Formula  Symmetry  System  Functional  Volume [Å³ per atom]  expt.
karrooite (MgTi2O5)  Cmcm  -  N12  11.1  volume = 11.37 Å³/atom (diffraction)
intermetallic CaTiPt2Ga  I-4m2  -  LDA  18.3  -
WVS3Se  P3m1  +1% biaxial strain in the (0001) plane  rVV10  19.2  -
δ′-niobium nitride  -  10 GPa  PBEsol  10.1  NbN (P63/mmc) at ambient pressure: volume = 10.55 Å³/atom (diffraction)